Calculated properties

When SrN₃F in P2₁/m, no. 11 is calculated with r2SCAN, the mean distance between the fluorine site and the 16 closest atoms is 3.009 angstrom.
As measured, unstrained Ba2LaNbO6 (C2/m) has a volume of 16.10 Å³/atom (diffraction). We ran r2SCAN on Ba₂LaNbO₆ in I4/m, no. 87 (uniaxial [100] strain of -1.6%) and found that its average volume per atom is 16.1 Å^3/atom.
We ran HSE06 on Rb₂SrOsO₆ in Fm3̄m, no. 225 and found that its formation energy per atom is -1.54 eV per atom.
We ran HSE06 on Zr₂Zn₂GaGe in P6̄m2, no. 187 (remark: without LO-TO splitting) and found that its maximum zone-center phonon frequency (no LO-TO splitting) is 251 cm^-1.
We ran MACE-MPA-0 (machine-learned potential) on Cs2Ag2SeTe in P-6m2 and found that its average volume per atom is 36.6 Å^3/atom.
We ran PBEsol on CdTe5 in P2/m (on the lattice of MnTe5) and found that its density of states within about 0.4 eV of the Fermi energy is 0.457 states/eV per atom and its highest Gamma-point phonon wavenumber of the calculated cell is 139.2 cm^-1.
We ran r²SCANh+SOC on Ruddlesden-Popper barium orthostannate in I4/mmm, no. 139 (uniaxial [110] strain of +2%, laterally clamped) and found that its theoretical direct gap E_g,dir is 4.425 eV.
When Zr3TiN2 in Amm2 is calculated with MS-PBEl (remark: doubtful: it includes the strain energy of another functional's geometry), the formation energy per atom is -1.21 eV per atom.
We ran mBEEF on cerium dicarbide in I4/mmm, no. 139 and found that its density of states within about 0.2 eV of the Fermi energy is 1.628 states/eV per atom and its Fermi velocity averaged over the Fermi surface is 1.501 10⁵ m/s.
When AuSnAs in P3m1, no. 156 is calculated with r2SCAN, the density of states within about 0.2 eV of the Fermi energy is 0.460 states/eV per atom.
When LaAu₂AgAl₂ in P3̄m1, no. 164 (with the lattice vectors of SrAu₂AgAl₂) is calculated with LDA, the density of states within about 0.2 eV of the Fermi energy is 0.529 states/eV per atom.
When CaAg3Ga2 in Cmmm (-2% biaxial strain in the (001) plane) is calculated with PBEsol, the density of states within about 0.2 eV of the Fermi energy is 0.319 states/eV per atom and the mean biaxial stress (tension positive) is -3.225 GPa.
We ran PBEsol on V₆Cr₃Mo in Amm2, no. 38 and found that its K_0 is 228 GPa.
We ran r²SCAN-L on AgAuSn in R3̄m, no. 166 and found that its average volume per atom is 22.3 Å^3/atom.
We ran HSE06 on KLuTe₂ in R3̄m, no. 166 and found that its theoretical bandgap is 2.07 eV.
When MgTl2SeSTe2 in P1 is calculated with HSE06, the theoretical direct gap E_g,dir is 1.046 eV.
When ZrSnS₂Se₂ in Cm, no. 8 is calculated with r²SCAN+D3(BJ) (remark: without LO-TO splitting), the maximum zone-center phonon frequency (no LO-TO splitting) is 317 cm^-1.
We ran DD-RSH-CAM on CsMgSbCl6 in P312 and found that its theoretical direct gap E_g,dir is 5.989 eV.
When Hf₂NbN in Cmmm, no. 65 is calculated with r²SCAN+SOC, the density of states within about 0.2 eV of the Fermi energy is 0.462 states/eV per atom and the Fermi velocity averaged over the Fermi surface is 3.869 10⁵ m/s.
We ran mBEEF on Ni₂CuAl in I4/mmm, no. 139 (under biaxial strain of +1% in the (001) plane) and found that its density of states within about 0.2 eV of the Fermi energy is 0.296 states/eV per atom, its Fermi velocity averaged over the Fermi surface is 7.265 10⁵ m/s, its strain energy per atom is 1.294 meV atom⁻¹ and its mean biaxial stress (tension positive) is 1.619 GPa.
We ran PBEsol on Sr2AsCl in R-3m and found that its m_e* is 0.42 m_0.
When YPdP in P6₃/mmc, no. 194 (with the lattice vectors of LaPdP) is calculated with PBEsol, the density of states within about 0.2 eV of the Fermi energy is 0.408 states/eV per atom.
When IrPt₂Pd in P4/mmm, no. 123 is calculated with LDA, the average volume per atom is 14.5 Å^3/atom.
We ran r2SCAN on BaSr₂La₄O₉ in R3, no. 146 and found that its m_e* is 0.59 m_0.